DFT results

LDA run on GaN (P6_3/mmc) finished: volume per atom = 9.4 A^3/atom [measured: GaN (P63mc): volume 11.52 Å³/atom (diffraction)]
r²SCAN+D3(BJ)-ATM run on Ba3Sn2Te7 (I4/mmm) finished: volume per atom = 37.5 A^3/atom